According to RPA@r²SCAN, Nb3ZnPt4 (I4/mmm) has an enthalpy of mixing ΔH_mix from the P4/mmm end members NbPt and ZnPt of 143.5 meV per atom.

According to DFT (PBEsol), Mg2ScZn (P4mm) has a density of states within about 0.2 eV of the Fermi energy of 0.800 states/eV per atom, a Hill-averaged shear modulus GH of 31.40 GPa, a Hill-averaged Young's modulus of 78.12 GPa, a C11 of 86.31 GPa, a C12 of 25.94 GPa and a C13 of 41.88 GPa.

At the PET-MAD-S 1.6 (machine-learned potential) level, Ta2WCB2 (No. 38) (remark: doubtful: it relaxed to a cell whose proportions differ from the given one's by over 8%) shows a cell volume per atom of 12.0 A^3/atom.

At the DFT (PBEsol) level, InAl3SbAs3 (No. 6) (same cell size and shape as InGa3SbAs3) (remark: without LO-TO splitting) shows a highest Γ-point phonon frequency of 352 cm^-1.

At the r2SCAN meta-GGA level, LaRu2Si2N (No. 139) (+3% axial strain in the [110] direction) shows a ⟨ε⊥⟩ of -0.872 %.

According to DFT (PBEsol), Au2CdSnSeTe3 (Cm) has a bulk modulus of 49 GPa.

At the HSE06 hybrid DFT level, cubic niobium monocarbide (+2.25% axial strain in the [111] direction) shows a computed Eg of 0.00 eV. Experimentally, unstrained NbC (Fm-3m) has a band gap of 0 eV (a metal, no gap).

According to TM, ordered BeSe0.75S0.25 (No. 38) has a cell volume per atom of 16.9 A^3/atom.

At the r2SCAN meta-GGA level, Ca4AuCu (No. 97) (remark: without LO-TO splitting) shows a highest Γ-point phonon frequency of 195 cm^-1.

At the DFT (PBEsol) level, MoPt6Zn (P4/mmm) shows a cell volume per atom of 14.8 A^3/atom.

According to WC, ordered Sn0.75Ge0.25 (No. 225) (remark: doubtful: the k-mesh, or the interpolation on it, may be too coarse) has a density of states within about 0.2 eV of the Fermi energy of 0.535 states/eV per atom and a Fermi velocity averaged over the Fermi surface of 12.13 10⁵ m/s.

At the DFT (PBEsol) level, Mg5SSe4 (I4/mmm) (+1.5% biaxial strain in the (001) plane) shows a strain energy per atom of 3.754 meV per atom and an average in-plane stress (σxx + σyy)/2 (tensile > 0) of 2.009 GPa.

At the PET-OMAD-S (machine-learned potential) level, LaGa3Al (No. 107) (remark: doubtful: it relaxed to a cell whose proportions differ from the given one's by over 8%) shows a cell volume per atom of 20.0 A^3/atom.

According to HSE06 hybrid DFT, alpha-silver gallium oxide (No. 166) has a unit-cell parameter a of 2.997 Å, a unit cell dimension c of 18.56 Å, a volumetric mass density of 7.230 g/cm3, a mean nearest-neighbour distance of 2.022 Å and a mean bond length at the Ga site for 6-fold coordination of 1.997 Å. In the lab, AgGaO2 (R-3m) shows a = 2.989, c = 18.523 Å (3-layer polytype, powder XRD).

According to DFT-LDA, Ag2Al (No. 225) has a density of states within about 0.2 eV of the Fermi energy of 0.373 states/eV per atom and a Fermi velocity averaged over the Fermi surface of 12.20 10⁵ m/s.

According to HISS, YGeS (No. 129) has a density of states within about 0.2 eV of the Fermi energy of 0.241 states/eV per atom.

At the optB86b-vdW level, TiVTa2O8 (Imm2) (remark: doubtful: it includes the strain energy of another functional's geometry) shows an enthalpy of mixing ΔH_mix from the I41md end members TiTaO4 and VTaO4 of -12.27 meV per atom.

According to r2SCAN meta-GGA, CuAl (No. 131) has an electron-phonon resistivity at 300 K of 6.7 μΩ-cm. Experiment gives CuAl (C2/m) a resistivity of 11.4 μΩ cm.

At the r²SCAN-L level, Nb5W (Cmmm) shows a density of states within about 0.2 eV of the Fermi energy of 1.301 states/eV per atom.

According to r2SCAN meta-GGA, NiAl7 (No. 12) has an electron-phonon coupling constant λ of 0.414 and an electron mean free path (EMFP) at room temperature of 11.04 nm.

At the r2SCAN meta-GGA level, Mg2Si (Fm-3m) (+2.4% uniaxial strain along [001]) shows a lowest q = 0 optical phonon frequency ν_opt (minus sign if imaginary) of 242.7 cm^-1.

At the PET-MAD-S 1.6 (machine-learned potential) level, Mg3CdTe4 (P-43m) (-1% uniaxial strain along [111]) shows a κl,avg (300 K) of 6.939 W/(m K), a κ_lat ⊥ c at room temperature of 7.013 W/(m K), a lattice thermal conductivity parallel to c (300 K) of 6.791 W/(m K) and a Tr(κL)/3 at room temperature with zero isotopic mass variance of 7.133 W/(m K).

At the HSE06 hybrid DFT level, Y4LiZn (P4/mmm) shows a density of states within about 0.2 eV of the Fermi energy of 0.777 states/eV per atom, a Hill-averaged shear modulus GH of 30.69 GPa, a Hill-averaged Young's modulus of 74.21 GPa, a C11 of 80.67 GPa, a C12 of 26.21 GPa and a C13 of 24.62 GPa.

At the HISS level, CGe2Si5 (No. 121) shows a computed Eg of 1.04 eV.

At the HSE06 hybrid DFT level, Mg2Hg2SSe3 (No. 156) shows a computed Eg of 0.96 eV.

At the DFT (PBEsol) level, CaS2 (I4/mcm) shows a lowest q = 0 optical phonon frequency ν_opt (minus sign if imaginary) of 86.07 cm^-1, a one-third of the trace of the high-frequency dielectric tensor of 6.574, a κl,avg (300 K) of 6.305 W/(m K), a κ_lat ⊥ c at room temperature of 6.903 W/(m K), a lattice thermal conductivity parallel to c (300 K) of 5.110 W/(m K) and a Tr(κL)/3 at room temperature with zero isotopic mass variance of 6.410 W/(m K).

At the DFT (PBEsol) level, B19 TiAu (No. 51) ((100)-plane biaxial strain: -2%) shows a density of states within about 0.2 eV of the Fermi energy of 0.997 states/eV per atom, a Fermi velocity averaged over the Fermi surface of 3.206 10⁵ m/s, a spin polarization near the Fermi level of 11.51 %, a maximum local spin moment of 0.315 Bohr magnetons, a strain energy per atom of 12.02 meV per atom and an average in-plane stress (σxx + σyy)/2 (tensile > 0) of -6.156 GPa. As measured, unstrained TiAu (orthorhombic Pmma) has an ordered moment of 0.15 μB (for Ti, neutron diffraction).

At the AM05 level, HfZrTi2Nb2N6 (No. 38) shows a computed Eg of 0.00 eV.

According to DFT (PBEsol), ScTe2 (No. 12) has a density of states within about 0.4 eV of the Fermi energy of 0.364 states/eV per atom.

According to HSE06 hybrid DFT, In2Ga2Sb3As (No. 5) has a CBM effective mass of 0.03 m_0.

At the r2SCAN meta-GGA level, BaZrRhAl (No. 216) shows a cell volume per atom of 20.9 A^3/atom.

At the DFT (PBEsol) level, ordered InAs0.75Sb0.25 (No. 160) (-1.5% biaxial (0001) strain at constant perpendicular cell length) shows a lowest q = 0 optical phonon frequency ν_opt (minus sign if imaginary) of 27.63 cm^-1.